Computed values

[SCAN+rVV10] TaSn2Pt2S10 (space group C2/m) (remark: doubtful: it includes the strain energy of another functional's geometry): enthalpy of formation = -0.62 eV atom⁻¹
[LDA] C6H3I2NSe3 (space group P-1), +3% uniaxial strain along [010], other dimensions held: calculated band-gap energy = 0.41 eV
[GGA-PBEsol] MnAl (space group P4/mmm), uniaxial strain ε = +1.5% along [110]: strain averaged over the two transverse directions = -0.567 %
[N12-SX] LuAgMo2O8 (space group P-3m1), at 5 GPa: calculated band-gap energy = 4.44 eV [observed: LuAgMo2O8 (scheelite-type, I41/a) at ambient pressure: band gap = 3.08 eV]
[TPSS] cubic perovskite SrNbO3 (space group Pm-3m), +2% biaxial strain in the (001) plane: D(E) averaged from about 0.2 eV below to about 0.2 eV above EF = 0.251 states/eV per atom
[HSE] Co (space group P4132), -3.6% biaxial strain parallel to (001): net spin moment = 1.89 μB per atom [observed: unstrained Co (P63/mmc): saturation moment per atom = 1.72 μB (single crystal, Magnetization curves down to 2.4 K)]
[SevenNet-0 (machine-learned potential)] PbSnZnSe3 (space group Imm2) (remark: without LO-TO splitting): highest Γ-point phonon frequency = 148 cm-1
[PBEsol+DMFT] V5Se4 (space group I4/m), uniaxial strain ε = +1.5% along [100]: max. long-lived d moment (PM state) = 0.405 μ_B, max. instantaneous d moment = 1.944 μ_B, quasiparticle mass enhancement = 1.427